Simulation summary

Compound; Space group; System; measured; Method; Remark; Result
GeHg2O5Sn; P3m1; -; -; revPBE+D3(BJ); -; atomic volume 14.4 Å^3/atom
cubic germanium telluride; Fm-3m; -; -; r²SCAN; -; computed minimum direct band gap 0.179 eV
CaPb3; Pm-3m; -; -; LDA; -; "shear modulus (VRH average) 20.82 GPa; VRH-averaged elastic modulus E 54.58 GPa; C11 68.28 GPa; C12 37.94 GPa; C44 25.73 GPa; Poisson's ratio (Voigt–Reuss–Hill average) 0.311"
zinc-blende gallium bismuthide; -; ε_biax = -3% in the (110) plane; -; GGA-PBE; -; "mass density 7.154 g/cm³; mean NN distance 2.747 Å; shortest Bi–neighbor distance in the first coordination shell 2.747 Å; longest Bi bond length in the first coordination shell 2.776 Å; strain perpendicular to the (110) plane 2.317 %"
O6Sc2SrTi; R3; -; -; rigid-ion Morse (force field); -; "shear modulus (VRH average) 72.51 GPa; VRH-averaged elastic modulus E 188.7 GPa; C11 270.2 GPa; C12 121.2 GPa; C13 98.94 GPa; C33 248.3 GPa"
arsenic triselenide; -; nanosheet, fixed As2S3 cell; -; HSE06@PBE; -; EA 3.51 eV
MgZn3O4; Cm; -0.5% uniaxial strain along [001]; MgZn3O4 (alloy, P63mc): band gap = 3.83 eV (film, optical absorption); GGA-PBE; -; computed electronic band gap 1.41 eV
AlInSb2; R3m; -; -; GGA-PBE; -; formation energy per atom -0.13 eV/atom
SnSSe; R3m; +1.6% uniaxial strain along [1-100], other dimensions held; -; GGA-PBE; -; "strain energy 1.382 meV/atom; stress along the uniaxial loading direction (positive for tension) 1.016 GPa"
Hg2SSe; P63mc; -; -; LAK; doubtful: it includes the strain energy of another functional's geometry; formation energy per atom -0.03 eV/atom
CSi11; Pm; -; -; GGA-PBE; -; DOS near EF (about ±0.4 eV) 0.066 states/eV per atom
PdReSe4; P3m1; pressure: 0.5 GPa; -; GGA-PBE; -; net magnetization 0.00 μB/atom